Computed values

According to HSE06, an indium substitutional on silicon in 4H-SiC (on the hexagonal site of Si, net spin 1 μB at charge 0 and 0 μB at charge -1) has a ΔQ (0/-1) of 0.71 amu^½ Å and a maximum atomic displacement between charge states 0 and -1 of 0.06 Å. According to scalar-relativistic PBE0, the O–Tl pair (neutral atoms, isolated) (lowest electronic state found, relative to the separate atoms) (remark: not checked against measurements; lacks spin-orbit coupling, which matters here) has an interaction energy at a separation of 0.8 Å of 195.4 eV, an interaction energy at a separation of 0.9 Å of 119.5 eV, an interaction energy at a separation of 1 Å of 73.75 eV, an interaction energy at a separation of 1.1 Å of 44.61 eV, an interaction energy at a separation of 1.2 Å of 25.98 eV and an interaction energy at a separation of 1.3 Å of 14.19 eV. At the r²SCAN+rVV10 level, lone nickel atom on a free-standing one-layer InSe membrane with one missing Se atom in the top face (remark: not checked against measurements) shows a barrier to cross the sheet from its most stable binding site of 2.29 eV. According to RPBE//rev-vdW-DF2, the dissociation of adsorbed RhCl(PF₃)₂ into adsorbed Rh(PF₃)₂ and Cl on CH₃-precovered Rh(111) (6.4 CH₃ per nm²) (1.57 nm² cell) (remark: the saddle has no imaginary mode on a rigid slab) has an activation energy from the adsorbed reactant of 0.24 eV, a TS energy vs. gas-phase reactant of -0.26 eV and a transition-state destabilisation relative to the clean surface, both energies referenced to the gas (positive = less stable) of 1.35 eV. At the PBE0-D3(BJ)//ωB97X-D3(BJ) level, gaseous AlMe2(NHtBu) (name: (tert-butylamido)dimethylaluminium) (remark: not checked against measurements; the ion is at best metastable) shows an adiabatic electron affinity (AEA) of -0.15 eV and an E(neutral) − E(anion) at the anion's equilibrium geometry of 0.53 eV. At the r²SCAN+rVV10 level, the band of the O-H stretch of hydrogen-bonded OH bonded to two Hf (the lower in wavenumber of 2 such; one mode per cell) at the reacting site before the step (O)2HfCl2* + H2O → (O)2HfCl(OH)* + HCl (earlier: HfCl4 binds at O-H and loses Cl as HCl, then the grafted group loses Cl as HCl to another O-H) on hydroxylated (1̄11) face of monoclinic-phase HfO₂ with singly coordinated OH at 2.3 nm⁻² and bridging OH at 2.3 nm⁻² (1.3 nm² cell) (remark: such values missed their lab check in r2SCAN+rVV10; rough for a hydrogen-bonded group) shows an anharmonic wavenumber estimated from a Morse potential of 2942 cm⁻¹. According to r2SCAN, an In atom (bonded to 5 O; 3.81 Å from the defect) at interstitial H (charge -1; as H on metal; nearest metals In at 2.0 Å, In at 2.0 Å, Zn at 2.4 Å, Zn at 2.9 Å and In at 3.1 Å) in amorphous InGaZnO4 of low density (5.53 g/cm³) (remark: such values missed their lab check, which had only other elements; a learned potential made the glass; usually not the lowest form at this charge) has a ¹¹⁵In C_Q of 194 MHz and a η_Q of 0.83. At the r2SCAN level, Cu substituting for Ru at the Σ7 (321)[-111] symmetric tilt grain boundary in CsCl-type RuAl (substituting on the most open Ru site, one solute atom per 1.00 nm²) (remark: not checked against measurements) shows a segregation energy from substitutional solution in the RuAl bulk (negative when the solute is bound) of 0.30 eV. At the r²SCAN+rVV10 level, Bi_Se defect in a free-standing 1T-PtSe₂ monolayer (remark: a lower bound, as the guest's own compounds aren't counted; not checked against measurements) shows an uncharged-defect formation energy (Pt-rich, μ_Bi from solid Bi) of 0.67 eV and an uncharged-defect formation energy (Se-rich, μ_Bi from solid Bi) of 1.20 eV. According to PBE0-D3(BJ), gaseous NbBr3 has a minimum Nb–Br distance between the central atom and the ligands of 2.407 Å, a longest Nb–Br distance, centre to ligand of 2.426 Å, an intrinsic atomic orbital (IAO) charge on the central Nb of 0.92 e and a net Bader charge on the Nb center of 1.59 e. At the RPBE//rev-vdW-DF2 level, an adlayer of NH3 on Si-terminated NbSi2(10-12) (1.53 nm² cell) (remark: not checked against measurements; the surface itself rearranges; at best metastable in rev-vdW-DF2) shows a mean adsorption energy (per adsorbate, negative for favorable adsorption) at a surface density of 4.6 nm⁻² of -0.05 eV. At the r²SCAN+rVV10//rev-vdW-DF2 level, CCCCC adsorbed on Ru(10-15) (remark: the same calculation in rev-vdW-DF2 missed its lab check) shows a formation energy referenced to gas-phase CH₄ and H₂ of 7.29 eV. According to ωB97M-V/SMD//B3LYP-D4, the silicon nitride wet-etch step in which H2O cleaves the Si-N bond of the model cluster Si(OH)₃-NH₂ in aqueous solution (1 further explicit water, in pure water, associative path) (remark: this method missed its lab check; the change with temperature is unreliable; ωB97M-V's Si-N barriers are far below those from measured etch rates) has a ΔG‡ at 80 °C (maximum rise in G from the reactants or any prior minimum) of 77.1 kJ/mol, a log10 of the pseudo-first-order Eyring rate constant per bond in s⁻¹ at 80 °C in pure water of 1.5, a ΔG‡ at 160 °C (maximum rise in G from the reactants or any prior minimum) of 91.0 kJ/mol and a log10 of the pseudo-first-order Eyring rate constant per bond in s⁻¹ at 160 °C in pure water of 2.0. According to BEEF-vdW on rev-vdW-DF2 geometries, an ordered monolayer of the thiol C12H10S (R-SH → RS* + H*, R = biphenyl-4-yl, H* on a surface anion) on bare monoclinic WO₃(001) substrate (3.69 molecules per nm², 2 per cell) (remark: not checked against measurements; protons moved, so the layer isn't quite the equation's product) has an energy change per molecule on reaction of the gas with the uncoated surface (negative if energy is released) of -0.94 eV. According to PBEsol, aluminum-doped HfO₂ in the polar Pca2_1 phase, Al on 6.25% of cation sites with compensating V_O on 1.56% of O sites ((001) film at 0% biaxial strain, one quasi-random Hf30Al2O63 cell, single domain, axis 1 the long one and 3 along the polarization as counted from fluorite) (remark: not checked against measurements) has an elastic constant C11 of 328 GPa, an elastic constant C22 of 379 GPa, an elastic constant C33 of 389 GPa, an elastic constant C23 of 129 GPa, an elastic constant C13 of 98 GPa and an elastic constant C12 of 127 GPa. At the r²SCAN-D4//ωB97X-D3(BJ) level, the gas-phase dissociation SiF(OMe)2 → SiF(OMe) + OCH3 (remark: not checked against measurements) shows a bond dissociation energy D_0 of 2.89 eV. According to a collision-limit estimate on ωB97M-V//PBE0-D3(BJ), the gas-phase reaction B(SiMe3)Cl2 → BCl2 + SiMe3 (remark: not checked against measurements) has an upper-bound log10 k(p→∞) at 200 °C, with k in s⁻¹ of -23.9, an upper-bound log10 k(p→∞) at 300 °C, with k in s⁻¹ of -16.6 and an upper-bound log10 k(p→∞) at 400 °C, with k in s⁻¹ of -11.4. According to PBE0-D3(BJ)//ωB97X-D3(BJ), dissociative electron attachment to gas-phase InCl₂(OH) yielding Cl⁻ and InCl(OH) (remark: not checked against measurements) has a thermodynamic energy threshold E_thr at 0 K of 0.12 eV. At the RPBE + dilute-defect thermodynamics level, a calcium-on-silicon antisite in orthorhombic CaSi in Cmcm (remark: not checked against measurements) shows an effective E_f of the defect in stoichiometric material at low T of 3.22 eV. According to HSE06 ΔSCF on r²SCAN geometries, a Zn atom (with a share of the trapped electrons; neighbours O at 1.93, 1.95 and 2.08 Å; nearest metal Ga at 2.53 Å; 1.68 Å from the defect) at an O vacancy (charge 0; the missing O was bonded to 1 In, 1 Ga and 1 Zn; nearest metals Ga at 1.6 Å, Zn at 1.7 Å, In at 2.3 Å, In at 3.0 Å and Zn at 3.1 Å) in amorphous 4:2:3 indium-gallium-zinc oxide (remark: not checked against measurements; a learned potential made the glass) has a Zn 2p core-level shift (CLS) from the mean Zn binding energy in the pristine film of -0.20 eV. According to r2SCAN, orthorhombic Al₅La₄Br₂ in Cmmm (axes c < a < b) has a unit cell dimension a of 16.272 Å, a unit cell dimension b of 17.318 Å and a lattice parameter c of 4.367 Å. In the lab, it shows a = 16.115, b = 17.206, c = 4.328 Å (diffraction, on the paper's own axes). According to r²SCAN+rVV10, the reaction O-H* + Ti(NMe2)4 → O-Ti(NMe2)3* + HNMe2 (Ti(NMe2)4 = tetrakis(dimethylamido)titanium) on model native oxide of Cu: Cu₂O(100), bridging OH coverage 5.6 per nm² (1.43 nm² cell) has a Bader charge on the reacting H atom in the transition state of 0.56 e, a Bader charge on the reacting Ti atom in the transition state of 2.09 e and a Bader charge on the reacting N atom in the transition state of -1.22 e. At the PBE0-D3(BJ)//ωB97X-D3(BJ) level, the CoH + O channel of gas-phase Co(O)H dissociation (remark: not checked against measurements) shows a bond dissociation energy D_0 of 3.87 eV. At the r²SCAN+rVV10 level, a vacuum-separated Hf₀.₅Zr₀.₅O₂ (001) slab containing 6 cation planes and constructed from the non-centrosymmetric orthorhombic structure (space group Pca2_1) (polar axis c, Hf and Zr in alternate planes, with 4 H2O taken up on each face per 26 Å² cell, faces named by its polarization as cut) (remark: not checked against measurements; the film left that phase as it relaxed, and what it became depends on the search; some molecules are loosely bound and turn easily; sensitive to the arrangement of H) shows a difference in vacuum energy level, positively poled face minus negatively poled face of 0.01 eV.